DFT results

GeS3 (P21/m, #11)
functional: r2SCAN+rVV10
density: 3.224 g/cm3
mean nearest-neighbor separation: 2.178 angstrom
unit-cell edge length a: 5.373 angstrom
unit cell dimension b: 3.714 angstrom
c-axis lattice parameter: 9.037 angstrom
interaxial angle β in the conventional cell: 105.4 °
experimental value: GeS3 (amorphous): density = 2.5 g/cm³

MnWCo3 (Cc, #9)
functional: hybrid DFT (HSE06)
density of states within about 0.2 eV of the Fermi energy: 0.325 states/eV per atom
spin polarization around the Fermi energy: -23.82 %
largest atomic spin magnetic moment: 3.530 μ_B

HfWTi2Si4 (Pmm2, #25)
functional: HISS
density of states within about 0.2 eV of the Fermi energy: 0.319 states/eV per atom
isotropic shear modulus μ (Hill approximation): 83.15 GPa
isotropic Young's modulus in the Voigt–Reuss–Hill (VRH) scheme: 214.8 GPa
Poisson's ratio from the Hill-averaged bulk and shear moduli: 0.292
polycrystalline longitudinal elastic wave velocity vl: 6.027 km/s
polycrystalline transverse sound velocity: 3.267 km/s

B20 MnSi, +0.5% biaxial strain in the (110) plane
functional: CHGNet 0.3.0 (machine-learned potential)
volume: 11.4 Å^3/atom
experimental value: unstrained MnSi (P213): volume = 11.82 Å³/atom (diffraction)